We ran BLYP on fluorite-type strontium fluoride and found that its volume is 17.4 Å³/atom. In experiments on it, the volume is 15.54 Å³/atom (diffraction). We ran MACE-MPA-0 (machine-learned potential) on As2AlNP2 (space group P3m1) (remark: doubtful: it relaxed to a cell whose proportions differ from the given one's by over 8%) and found that its bulk modulus is 41 GPa. We ran PET-OMAD-S (machine-learned potential) on cubic LaAlO3 (space group Pm-3m) (-2% uniaxial strain along [110]) (remark: without LO-TO splitting) and found that its top optical phonon is 688 cm-1. When rhombohedral lead titanate (PbTiO₃) (space group No. 160) (at the lattice parameters of BaTiO₃) is calculated with GW (G0W0 from PBE), the theoretical band gap is 4.20 eV. We ran HSE06@PBE on Sr2HfSnO6 (space group C2/m) (at 1.5 GPa) and found that its theoretical smallest direct gap is 5.742 eV. When tetragonal K₂Na₂OI₂ (space group No. 139) (+5.4% shear deformation between [100] and [001]) is calculated with HSE, the theoretical smallest direct gap is 2.673 eV. When monoclinic Nb₃AsP₂ (space group No. 8) (Cm ordering, 42% unlike pairs) is calculated with PBE+D2, the density of states within about 0.4 eV of the Fermi level is 0.296 states/eV per atom. When cubic zinc arsenide (Zn₃As₂) (space group No. 206) (+1% biaxial strain parallel to (001)) is calculated with PET-OMat-S (machine-learned potential), the volume is 21.3 Å³/atom. Experiment gives unstrained Zn3As2 (Pn-3m) a volume of 19.61 Å³/atom (diffraction). We ran MACE-MPA-0 (machine-learned potential) on tetragonal ordered Zr₀.₅Ti₀.₅O₂ (space group No. 115) and found that its volume is 11.1 Å³/atom. We ran SevenNet-0 (machine-learned potential) on tetragonal ordered Ca₃AsCl₁.₅Br₁.₅ (space group No. 115) and found that its volume is 28.9 Å³/atom. When In3ScO6 (space group R3) (on the lattice of In3AlO6) is calculated with RPBE (remark: doubtful), the hole mass (harmonic mean over directions) is 1.964 m_e. When In3AlGaAs5 (space group Cm) (+1% uniaxial strain along [010]) is calculated with GGA-PBEsol (remark: doubtful: the gap is so narrow that the bands may be crossed or inverted), the theoretical smallest direct gap is 0.124 eV. When GaAlNP (space group P3m1) (at 6 GPa) is calculated with PET-OMat-S (machine-learned potential), the volume is 15.1 Å³/atom. We ran PET-OMat-S+D3(BJ) (machine-learned potential) on tetragonal ordered InP₀.₂As₀.₈ (space group No. 119) (+3% biaxial strain parallel to (001)) and found that its energy relative to the unstrained cell is 10.77 meV/atom and its mean in-plane stress, positive in tension is 1.999 GPa. When monoclinic TiPtPd₂Ge₂ (space group No. 10) is calculated with r²SCAN, the theoretical band gap is 0.00 eV. We ran PBE+D3(BJ) on monoclinic BiSb₃SeTe₅ (space group No. 8) and found that its energy of formation is -0.18 eV/atom.